Simulation summary

Crystal & Symmetry & Case & Method & Result & experimental value \\
\hline
D024 TiPt$_{3}$ & - & (0001) slab, film thickness 15.7 Å & optB88-vdW & work function Φ 5.52 eV & TiPt3 (Pm-3m): work function = 5.02 eV (single crystal, (111) face, ultraviolet photoelectron spectroscopy) \\
LuCuAl & P31m & - & r²SCAN+SOC & electronic DOS in a window of about ±0.4 eV centered on the Fermi energy 0.460 states/eV per atom & - \\